Calculated properties

* GaZr4P2Te4 (P2/m): r²SCAN shear elastic modulus 22 GPa, Young's modulus (Y) 53 GPa
* Sc3Mn4Fe14In4Sn14 (Cmmm): r²SCAN shear elastic modulus 61 GPa, Young's modulus (Y) 151 GPa
* Y5IrSn3 (P63/mcm): r²SCAN shear elastic modulus 38 GPa, Young's modulus (Y) 96 GPa
* ScVRu2 (P4/mmm): r²SCAN shear elastic modulus 99 GPa, Young's modulus (Y) 255 GPa
* Sr2CrWO6 (I4/m): r²SCAN shear elastic modulus 96 GPa, Young's modulus (Y) 246 GPa
* AlNb2N3 (P63/mmc): r²SCAN shear elastic modulus 235 GPa, Young's modulus (Y) 564 GPa
* CoNiSi2 (Pmn21): r²SCAN shear elastic modulus 92 GPa, Young's modulus (Y) 238 GPa
* SrNiO3 (P6322): r2SCAN+U shear elastic modulus 50 GPa, Young's modulus (Y) 129 GPa
* Zr2Se (Pnnm): r²SCAN shear elastic modulus 60 GPa, Young's modulus (Y) 155 GPa
* Ca3Au2C16 (P6/mmm): r²SCAN shear elastic modulus 76 GPa, Young's modulus (Y) 189 GPa
* KTa8B2Te8 (Cm): r²SCAN shear elastic modulus 12 GPa, Young's modulus (Y) 30 GPa
* Ca3Al2P4 (C2/c): r²SCAN shear elastic modulus 39 GPa, Young's modulus (Y) 98 GPa
* KTlIn2Se4 (P4/mcc): r2SCAN+rVV10 shear elastic modulus 17 GPa, Young's modulus (Y) 42 GPa
* Y6Mg5Si4 (Immm): r²SCAN shear elastic modulus 32 GPa, Young's modulus (Y) 81 GPa
* Ce2AsO2 (P63/mmc): r²SCAN shear elastic modulus 57 GPa, Young's modulus (Y) 147 GPa
* Li3VO4 (P-43m): r2SCAN+U shear elastic modulus 41 GPa, Young's modulus (Y) 104 GPa
* Li3FeAl2O6 (I-42d): r2SCAN+U shear elastic modulus 51 GPa, Young's modulus (Y) 131 GPa
* PtSi (P212121): r²SCAN shear elastic modulus 74 GPa, Young's modulus (Y) 196 GPa
* Au (R-3): r2SCAN+rVV10 shear elastic modulus 12 GPa, Young's modulus (Y) 36 GPa; vs expt.: Au (Fm-3m): Young's modulus 78 GPa (isotropic); Au (fcc, Fm-3m): shear modulus 28 GPa (polycrystal)
* Pb2HfO6 (Pbcn): r2SCAN+rVV10 shear elastic modulus 59 GPa, Young's modulus (Y) 157 GPa
* Re2Au7Al2Si2 (I4/mmm): r²SCAN shear elastic modulus 62 GPa, Young's modulus (Y) 166 GPa
* Sr4NiO6 (R-3c): r²SCAN shear elastic modulus 59 GPa, Young's modulus (Y) 149 GPa
* BaMg3Ga2Ge2O10ClF (P21): r²SCAN shear elastic modulus 39 GPa, Young's modulus (Y) 101 GPa
* W2N3 (P63/mcm): r²SCAN shear elastic modulus 213 GPa, Young's modulus (Y) 512 GPa
* CsNbTeO6 (Imma): GGA-PBEsol shear elastic modulus 86 GPa, Young's modulus (Y) 207 GPa
* Zr3N4 (P21/m): GGA-PBEsol shear elastic modulus 110 GPa, Young's modulus (Y) 284 GPa; vs expt.: Zr3N4 (Pnma): Young's modulus 171.5 GPa (film, mean of five paired hardness and modulus readings)
* CuMoO4 (Imma): r2SCAN+U+rVV10 shear elastic modulus 24 GPa, Young's modulus (Y) 65 GPa
* CaPt8Zn23 (P4/mmm): GGA-PBEsol shear elastic modulus 50 GPa, Young's modulus (Y) 134 GPa
* YSbTe (P4/nmm): r²SCAN shear elastic modulus 30 GPa, Young's modulus (Y) 79 GPa
* Hf2Ni3PdAl2 (Pn-3m): r²SCAN shear elastic modulus 41 GPa, Young's modulus (Y) 114 GPa
* K2Ni2C6O15 (R-3c): r2SCAN+U shear elastic modulus 18 GPa, Young's modulus (Y) 46 GPa
* KSrCa3Co8GaGe7 (I4mm): r2SCAN+rVV10 shear elastic modulus 28 GPa, Young's modulus (Y) 67 GPa